DFT results

PBEsol gives SrAg2SiS3Se in P1 an effective mass of electrons of 0.24 m_0.

r2SCAN gives AuRbS<sub>2</sub> in No. 47 a mass density of 5.094 g/cm3, a mean nearest-neighbour distance of 2.639 Å, a unit-cell parameter a of 3.553 Å, a b-axis length of 4.695 Å, a c of 6.772 Å and an avg. NN distance at the Rb site (14 neighbors) of 3.665 Å.

PBEsol predicts that MgCdGe2P3As in P1 has a harmonic mean of the directional hole effective masses of 0.204 m_0, a polycrystalline shear modulus in the Voigt-Reuss-Hill approximation of 31.64 GPa, a VRH Young's modulus of 82.11 GPa, a highest phonon frequency at q = 0 for the cell used in the calculation of 374.8 cm^-1, an E<sub>mix</sub> (ref. Cd<sub>2</sub>Ge<sub>2</sub>P<sub>3</sub>As and Mg<sub>2</sub>Ge<sub>2</sub>P<sub>3</sub>As, both C2) of -1.546 meV/atom and a Hill-averaged Poisson ratio of 0.298.

PBEsol gives L10 AuCu in P4/mmm (-2.4% uniaxial strain along [001]) a volume of 14.2 Å³/atom. As measured, unstrained AuCu (P4/mmm) has a volume of 14.39 Å³/atom (diffraction).

r2SCAN predicts that SnAu<sub>8</sub> in No. 139 has an E<sub>form</sub> of 0.01 eV atom⁻¹.

HISS gives IrY<sub>2</sub>Si in No. 38 (uniaxially strained by -2% along [001]) a calculated energy gap of 0.00 eV.

WC gives CrP<sub>2</sub> in No. 187 a polycrystalline shear modulus in the Voigt-Reuss-Hill approximation of 79.58 GPa, a VRH Young's modulus of 202.3 GPa, an elastic constant C<sub>11</sub> of 188.5 GPa, an elastic constant C<sub>12</sub> of 90.64 GPa, an elastic constant C<sub>13</sub> of 97.21 GPa and an elastic constant C<sub>33</sub> of 486.6 GPa.

PET-OMat-S (machine-learned potential) gives Bi<sub>3</sub>Sc<sub>6</sub>SbTe<sub>2</sub> in No. 5 a volume of 26.6 Å³/atom.

r2SCAN predicts that NiAs-type SnPt has a density of states N(E) averaged over approximately E<sub>F</sub> ± 0.2 eV of 0.345 states/eV per atom and a mean Fermi speed of 10.87 10⁵ m/s.

mBEEF gives Ni<sub>2</sub>PtCoGeSi in No. 99 a density of states N(E) averaged over approximately E<sub>F</sub> ± 0.4 eV of 0.655 states/eV per atom.

HISS+SOC predicts that Al<sub>4</sub>NiLaGe<sub>2</sub> in No. 166 (-2% (0001) biaxial strain) has a volume of 18.7 Å³/atom.

HSE06 gives double perovskite RuLa<sub>2</sub>LiO<sub>6</sub> (remark: not the ground state) a volume of 12.3 Å³/atom. In experiments on it, the volume is 12.20 Å³/atom (diffraction).

r2SCAN predicts that RuPtNiSi3 in R3m (remark: without LO-TO splitting) has an ω<sub>max</sub>(Γ) of 403 cm^-1.

WC gives Hf<sub>3</sub>MgAs<sub>4</sub> in No. 221 a volume of 19.6 Å³/atom.

PBEsol predicts that Au<sub>2</sub>ScSb in No. 139 has an E<sub>form</sub> of -0.55 eV atom⁻¹.

PBEsol gives La<sub>2</sub>S<sub>2</sub>HF in No. 187 a volume of 18.2 Å³/atom.